compound  symmetry  theory  V/N [Å^3/atom]  observed
Sr₃Ge₂N₂  P2₁/m  DFT (PBEsol)  21.7  volume 22.34 Å³/atom (diffraction)